CrTaS4 in Cmmm, no. 65, +1.5% uniaxial strain along [010], other dimensions held
functional: PBE
net magnetic moment: 0.45 μB per atom

GaAl2N3 in Cm, no. 8, +1.5% biaxial strain in the (010) plane
functional: PET-OMAD-S (machine-learned potential)
energy relative to the unstrained cell: 5.676 meV/atom
mean in-plane stress, positive in tension: 5.598 GPa

Ni6Al2BiSb in Pmm2, no. 25, on the lattice of Ni6In2BiSb
functional: PBEsol
density of states within about 0.2 eV of the Fermi level: 0.623 states/eV per atom

hexagonal-diamond Ge, at 1.5 GPa
functional: LDA
volume: 21.9 Å³ per atom
experiment: Ge (Fd-3m) at ambient pressure: volume = 22.64 Å³/atom (298 K, diffraction)

TaAs in I4_1md, no. 109, +1.6% biaxial strain in the (001) plane
functional: rev-vdW-DF2
calculated band gap: 0.00 eV

InCuAu2Sn2 in Immm
functional: PBEsol
volume: 19.8 Å³ per atom

WS3 in P4/ncc, no. 130
functional: WC
hole mass (harmonic mean over directions): 1.551 m_e

Co3Ni2Si10 in Immm, no. 71, +3.6% shear strain between [001] and [100]
functional: r2SCAN
remark: doubtful: the average over energy may be far from the value at the Fermi level itself, and can even change the other way
density of states within about 0.4 eV of the Fermi level: 0.208 states/eV per atom

tetragonal GeO2, -3% biaxial strain in the (001) plane, other dimensions held
functional: HSE06@PBE
calculated smallest direct gap: 3.687 eV
experiment: unstrained GeO2 (rutile, P42/mnm): band gap = 4.68 eV (10 K, optical absorption)

CoSb2 in Pa-3, no. 205
functional: PBEsol
density of states within about 0.4 eV of the Fermi level: 0.852 states/eV per atom
energy relative to the Pnnm structure: 145.3 meV/atom

IrSn2 in Fm-3m, at 2 GPa
functional: SevenNet-l3i5 (machine-learned potential)
lowest optical phonon at the zone centre (negative if imaginary): 98.17 cm⁻¹

KLaZr2O6 in Pmm2, no. 25
functional: PBE
calculated smallest direct gap: 3.567 eV

Y4Sb2O in I4/mmm, no. 139
functional: PBE
calculated band gap: 0.00 eV

NbVCo in Amm2, no. 38
functional: PBE
lattice constant a: 8.088 Å
lattice constant b: 4.944 Å
lattice constant c: 8.381 Å

KH2PO3S in Cm, no. 8
functional: rSCAN
mean electron effective mass: 0.45 electron masses

Cd6S5Se in P3m1
functional: PET-MAD-S 1.6 (machine-learned potential)
bulk modulus: 59 GPa

SrZrPd2Bi2 in R3m, no. 160, -1% uniaxial strain along [1-100]
functional: PET-OMAD-S (machine-learned potential)
energy relative to the unstrained cell: 0.687 meV/atom
uniaxial stress, positive in tension: -0.912 GPa

Na3Li2F5 in R-3m, no. 166, +4.5% uniaxial strain along [0001], other dimensions held
functional: PBEsol
remark: doubtful
hole mass (harmonic mean over directions): 2.646 m_e

wurtzite SiC, +1% biaxial strain in the (0001) plane
functional: LDA
volume: 10.3 Å³ per atom
experiment: unstrained SiC (P63mc): volume = 10.34 Å³/atom (diffraction)

MgNiO2 in R-3m
functional: PBEsol
volume: 9.1 Å³ per atom

AuGaSeTe in R3m, no. 160, -0.5% biaxial strain in the (0001) plane
functional: PBEsol
lattice constant a: 4.274 Å
lattice constant c: 20.46 Å
density: 7.285 g/cm³
mean distance to the nearest neighbour: 2.495 Å
shortest distance from Te to its first shell of neighbours: 2.718 Å
strain normal to the (0001) plane: 0.348 %

Ca2OsH6 in Fm-3m, no. 225
functional: PBE
calculated band gap: 2.66 eV

YGaSi in P-62m
functional: SevenNet-l3i5 (machine-learned potential)
shear modulus (Hill average): 9.42 GPa
Young's modulus (Hill average): 27.03 GPa
elastic constant C11: 73.65 GPa
elastic constant C12: 72.07 GPa
elastic constant C13: 55.86 GPa
elastic constant C33: 120.9 GPa

BaSnHf2O6 in I-42m, no. 121
functional: PBE
remark: doubtful
mean electron effective mass: 0.44 electron masses

Ge3Si in P3m1, no. 156
functional: PBEsol
lowest optical phonon at the zone centre (negative if imaginary): 55.76 cm⁻¹

GeSiO4 in C2, no. 5, -1.2% biaxial strain in the (001) plane
functional: PBE
volume: 15.8 Å³ per atom

SrCaTi2O6 in P4/mmm
functional: PET-MAD-S 1.6 (machine-learned potential)
volume: 11.7 Å³ per atom

Sn2GeSiN4 in Pmc21
functional: PET-OMAD-S (machine-learned potential)
formation energy: -0.31 eV per atom

Sr2ZrSnO6 in I4/m, no. 87, -2.4% biaxial strain in the (100) plane
functional: PBEsol
calculated smallest direct gap: 4.334 eV

GaAlP2 in P-4m2, no. 115
functional: MACE-MPA-0 (machine-learned potential)
shear modulus (Hill average): 42.91 GPa
Young's modulus (Hill average): 110.7 GPa
elastic constant C11: 155.3 GPa
elastic constant C12: 38.77 GPa
elastic constant C13: 68.80 GPa
elastic constant C33: 124.1 GPa

Mn2PtNi5 in Pmmm, no. 47
functional: PET-OMat-S (machine-learned potential)
formation energy: -0.18 eV per atom

TaB2 in P6_3/mmc, no. 194
functional: PBEsol
remark: doubtful
density of states within about 0.4 eV of the Fermi level: 0.095 states/eV per atom